Simulation summary

Formula & Space group & Case & Method & Remark & Result & experiment \\
\hline
rock salt InSe & - & (110) slab, 8.4 Å thick film & LDA & - & work function 4.6 eV & InSe (R3m): work function 4.5 eV ((001) face, XPS secondary-electron cutoff) \\
dhcp Co & P63/mmc & (0001) surface, 13.9 Å film & r²SCAN & - & net moment 1.8 μB per atom & - \\
beta-Ga2Se3 & - & - & SevenNet-0 (machine-learned potential) & - & volume 26 Å³ per atom & volume 24.56 Å³/atom (diffraction) \\
MoAl12 & Im-3 & V_Al× defect, 26-atom supercell, Mo-rich conditions & LDA & doubtful: it includes the strain energy of another functional's geometry & defect formation energy 1.7 eV & - \\
Ti4SSe7 & Pm & P substituting for Se (site 7 of 7), 1 in 28 & GFN1-xTB (tight binding) & - & density of states within about 0.4 eV of the Fermi level 0.843 states/eV per atom & - \\
bcc Ta & - & Zr_Ta defect, on 1 of 32 sublattice sites & r2SCAN+rVV10 & doubtful: it includes the strain energy of another functional's geometry & substitution energy 0.6 eV & - \\
Co3Ni & P4/mmm & - & PBEsol & - & computed band gap 0.0 eV & - \\
Mo4S4Se3Te & P3m1 & Ta substituting for Mo (site 1 of 4), 1 in 12 & PBE+D3(BJ) & doubtful & net spin moment of the cell 0.432 μB; largest spin moment on one atom 0.075 μB & - \\
AlB2N3 & Cmc2_1 & V_Al× defect, periodic cell with 48 atoms & LDA & - & net spin moment of the cell 0.985 μB; largest spin moment on one atom 0.326 μB & - \\
rock salt ScN & Fm-3m & (110) slab, 11.1 Å thick film & RPBE & - & density of states within about 0.2 eV of the Fermi level 0.062 states/eV per atom & - \\
Ba2SnTiO6 & Fm-3m & - & PBE0 & - & computed widest gap near the Fermi level 4.943 eV; computed gap between filled and empty levels 4.943 eV & - \\
Ge4STe2Se & Pm & - & r2SCAN+rVV10 & - & mean electron mass 0.23 electron masses & - \\
W3MoSe8 & P-6m2 & - & HSE06@PBE & - & computed widest gap near the Fermi level 1.382 eV; computed gap between filled and empty levels 1.382 eV & - \\
spinel CdGa2O4 & - & V_Ga× defect, pure-element reservoirs, 28-atom supercell & PBEsol & - & defect formation energy 9.1 eV & - \\
ZrSiC2 & P6_3mc & - & PBE & - & mean electron mass 0.52 electron masses & - \\
InAlS3 & R-3 & - & PBEsol & - & computed widest gap near the Fermi level 1.459 eV; computed gap between filled and empty levels 1.459 eV & - \\
TiH2 & - & (111) surface slab, slab thickness of about 10 Å & PBEsol & - & density of states within about 0.2 eV of the Fermi level 0.743 states/eV per atom & - \\
Sc2GaN3 & Cmc2_1 & (100) slab, 16.1 Å thick film & r²SCAN & - & surface energy 1.7 J/m² & - \\
In3Ga3Al2As8 & P3m1 & Pb_Ga defect (site 2 of 3), on 1 of 9 sublattice sites & PET-OMat-S+D3(BJ) (machine-learned potential) & - & substitution energy 1.2 eV & - \\
NaLiAl2Se4 & C222_1 & (110) slab, 13.2 Å thick film & PBE+D3(BJ) & - & computed band gap 2.4 eV & - \\
Bi3SbSeTe5 & Cm & (010) slab, 8.6 Å thick film & HSE06 & - & computed band gap 0.8 eV & - \\
YCu2 & Imma & V_Y× defect, periodic cell with 24 atoms & PBEsol & doubtful: the average over energy may be far from the value at the Fermi level itself, and can even change the other way & density of states within about 0.4 eV of the Fermi level 0.611 states/eV per atom & - \\
MoN & P6_3/mmc & Ti_Mo defect (site 1 of 2), doped at 1 in 16, biaxially strained by -0.8% in the (0001) plane & PBEsol & - & substitution energy -3.1 eV & - \\
Mg2AuCd & Fm-3m & (110) slab, 7.1 Å thick film & PBEsol & - & mean distance to the nearest neighbour 2.844 Å; distance between the film's outermost nuclei 5.440 Å; shortest distance between two atoms 2.754 Å & - \\